First-principles data

r²SCAN run on trichromium silicide (Cr3Si) in Fm-3m, No. 225, [001] axis strained uniaxially by -0.8% (remark: doubtful) finished: average volume per atom = 12 Å³/atom [experiment: unstrained Cr3Si (Pm-3n): volume = 11.81 Å³/atom (diffraction)]
GGA-PBEsol run on NiMo in Pmma, No. 51, [001]–[100] shear strain: +4.5% finished: DOS within ~0.2 eV of EF = 0.896 states/eV per atom, Fermi-surface average of vF = 3.228 10⁵ m/s, E_strain = 8.589 meV per atom, shear component of the stress tensor = 4.748 GPa
HSE run on HgSnCs2Br6 in R-3, No. 148 finished: a = 8.115 Å, c lattice constant = 19.71 Å, calculated density = 4.718 g/cm3, mean nearest-neighbour (NN) spacing = 3.031 Å, shortest Cs nearest-neighbour distance = 3.811 Å, largest Cs–ligand distance in the first coordination shell = 4.305 Å
r²SCAN run on dimagnesium silicate (Mg2SiO4) in Fd-3m, No. 227, [111] axis strained uniaxially by +3% finished: wavenumber of the lowest-lying optical phonon at the Brillouin zone centre (negative if imaginary) = 204.7 cm^-1, average lattice thermal conductivity at 300 K = 27.66 W m⁻¹ K⁻¹, phonon thermal conductivity perpendicular to the c-axis at 300 K = 28.13 W m⁻¹ K⁻¹, c-axis κ_lat at 300 K = 26.73 W m⁻¹ K⁻¹, mean κ_lat of the monoisotopic crystal at T = 300 K = 28.45 W m⁻¹ K⁻¹ [experiment: unstrained Mg2SiO4 (forsterite, Pnma): thermal conductivity = 3.3 W/(m K) (ceramic), thermal conductivity = 5.12 W/(m K) (average over directions), thermal conductivity = 5.13 W/(m K) (295 K)]